Calculations on Cu₂Cr₆B₄O₁₇ (Cm, #8) with PBE+U yield a net moment of 0.0 μB/atom.
With MACE-MPA-0 (machine-learned potential), we obtain for LaGe₂TaO₈ (I4̄m2, #119) an elastic constant C44 of 56.14 GPa.
Calculations on dhcp Fe (P6₃/mmc, #194) with CHGNet 0.3.0 (machine-learned potential) yield a volume of 10 Å³/atom. As measured, Fe (Im-3m) has a volume of 11.64 Å³/atom (10 K, diffraction).
With DFT (r2SCAN), we obtain for CoAgAl (I4mm, #107) (ε_[001] = -1.6%, uniaxial) a calculated band gap of 0.0 eV.
With DFT-PBEsol, we obtain for ZrTiFe₂H₂ (Amm2, #38) (remark: doubtful: it includes the strain energy of another functional's geometry) an energy of formation of -0.2 eV/atom.
With DFT-PBEsol, we obtain for MgSiSb₂ (I4̄2d, #122) (remark: without LO-TO splitting) a top optical phonon of 337 cm-1.
With DFT-PBEsol, we obtain for AgCu₂Ga (P4/mmm, #123) (+1% equibiaxial strain in (001)) a volume of 14 Å³/atom.
Calculations on SrH2 (Pnma) (on the lattice of BaH2) with HSE06@PBE yield a calculated band gap of 4.1 eV.
Calculations on elpasolite Cs₂LiYCl₆ (Fm3̄m, #225) (under 6 GPa pressure) with DFT (r2SCAN) yield a static permittivity of 7.
Calculations on MnFe₂Pt (Pmm2, #25) (+1% equibiaxial strain in (100)) with DFT-PBE yield a lattice constant a of 3.046 Å, a lattice constant b of 4.202 Å, a lattice constant c of 8.424 Å, a density of 11.14 g/cm³, a mean distance to the nearest neighbour of 2.566 Å and a shortest distance from Fe to its first shell of neighbours of 2.514 Å.
With DFT-PBE, we obtain for a 2D sheet of SnSe₂ (uniaxially strained in-plane by +2.4%, normal to a shortest lattice vector) an electron affinity of 5.4 eV.
With PET-MAD-S 1.6 (machine-learned potential), we obtain for Hf2ZrNb2N5 (I4mm) (+0.8% biaxial strain in the (100) plane) a volume of 12 Å³/atom.
With DFT-PBEsol, we obtain for Ba₃BPO₃ (P6₃/mmc, #194) (+1% equibiaxial strain in (0001)) a strain normal to the (0001) plane of -0.826 %.
Calculations on a 2D sheet of MoTe₂ with hybrid DFT (HSE06) yield a calculated band gap of 1.7 eV.
Calculations on Mo₂Co (Fm3̄m, #225) (under 3 GPa pressure) with DFT (LDA) yield a lattice constant a of 5.611 Å, a density of 9.434 g/cm³ and a mean distance to the nearest neighbour of 2.429 Å.
Calculations on CsLiClBr (R3m, #160) (under 0.5 GPa pressure) with WC yield a hole mass (harmonic mean over directions) of 1.264 m_e.